DFT results

WS2 (P6_3/mmc), 2D sheet, number of layers: 3
functional: PBE+D3(BJ)
ionization energy: 5.1 eV
expt.: WS2 (R3m): ionisation energy 5.74 eV (film, 1 layer)

CdO, (10-10)-oriented film, approximately 12 Å thick, with Mg on the outermost Cd sites
functional: HSE06@PBE
ionization energy: 6.3 eV

Sc2S2Se (I-4m2), (100) surface, 5.7 Å film
functional: HSE06+D3(BJ)
remark: doubtful: the run may have ended in a false, metastable or unconverged electronic or spin state
ionization energy: 5.4 eV

K3P (P6_3/mmc), (0001) surface plane, film 15.2 angstroms in thickness
functional: GGA-PBEsol
ionization energy: 2.1 eV

GaN, (110)-oriented film, roughly 11 angstroms thick
functional: GGA-PBEsol
ionization energy: 5.8 eV

2H-CuInO2 (P63/mmc), (11-20) surface, 6.6 Å film
functional: LDA
ionization energy: 5.1 eV

GaAl2P3 (P3m1), (11-20) surface plane, film 9.6 angstroms in thickness
functional: LDA
ionization energy: 5.7 eV

ScTaO4 (Cmmm), (100) surface plane, film 10.0 angstroms in thickness
functional: r²SCAN
ionization energy: 6.6 eV

ordered Si0.5Ge0.25Sn0.25 (R3m), (11-20) surface plane, 6.1 Å slab, dangling bonds saturated with H
functional: LDA
ionization energy: 4.8 eV

Sr2SeS (P4/mmm), (110) surface, 12.4 Å film
functional: GGA-PBE
ionization energy: 4.6 eV

Ti2N2O (Cc), (010) surface plane, film 7.7 angstroms in thickness
functional: GGA-PBEsol
ionization energy: 6.3 eV

AlN, (110)-oriented film, roughly 11 angstroms thick
functional: r²SCAN
ionization energy: 5.8 eV